Simulation summary

Pd6Cu2Sn in C2/m was studied in r²SCAN, where its volume equals 14.7 Å³/atom.
Within r²SCAN, CuFeRhS4 in P4_122 is found to have a volume of 16.4 Å³/atom.
Within r2SCAN+rVV10, CH8BN in Pnma is found to have a volume of 7.6 Å³/atom. Experiment gives CH8BN (Pnma) a volume of 8.16 Å³/atom (150 K, diffraction).
Sc2InB2 in Cmmm was studied in r²SCAN, where its volume equals 14.6 Å³/atom.
Within r²SCAN, SrScPd in P4/nmm is found to have a volume of 28.0 Å³/atom.
ErCo12B6 in R-3m was studied in r²SCAN, where its volume equals 9.7 Å³/atom.
Within r²SCAN, Sc5RuIn4 in P4/mmm is found to have a volume of 21.2 Å³/atom.
Sc2WNi9 in P4/mmm was studied in r²SCAN, where its volume equals 12.1 Å³/atom.
NiPd2Sn4 in R-3m was studied in r²SCAN, where its volume equals 20.2 Å³/atom.
Ti3Co2In in P4/mmm was studied in r²SCAN, where its volume equals 15.2 Å³/atom.
MgNiPdZn in F-43m was studied in r²SCAN, where its volume equals 13.6 Å³/atom.
Within r2SCAN+rVV10, SrTe2 in Pnma is found to have a volume of 33.0 Å³/atom.
Within r²SCAN, SrAl4Sb2O12 in I4/m is found to have a volume of 11.1 Å³/atom.
Within r²SCAN, RhIr2Zn in C2/m is found to have a volume of 13.9 Å³/atom.
LaPt2In in Amm2 was studied in r²SCAN, where its volume equals 22.1 Å³/atom.
Sc2O2S in P-3m1 was studied in r²SCAN, where its volume equals 13.5 Å³/atom. When Sc2O2S (P63/mmc) is measured, the volume is 13.43 Å³/atom (diffraction).
Sr2Mg3 in Fdd2 was studied in r²SCAN, where its volume equals 35.4 Å³/atom.
Ti2Ir9Zn in P4/mmm was studied in r²SCAN, where its volume equals 14.2 Å³/atom.
Ni3Pd2Pt6 in P-1 was studied in r²SCAN, where its volume equals 14.2 Å³/atom.
Pd8InP2 in C2/m was studied in r²SCAN, where its volume equals 15.3 Å³/atom.
Ca2Pd5Cu2Ge in P4/mbm was studied in r²SCAN, where its volume equals 16.6 Å³/atom.
Rb2PtI4Br2 in I4/mmm was studied in r2SCAN+rVV10, where its volume equals 36.3 Å³/atom.
Within r2SCAN+U, La3Cr4AmO12 in Pm is found to have a volume of 11.7 Å³/atom.
Within r²SCAN, Mg3RhAg in Cmcm is found to have a volume of 17.2 Å³/atom.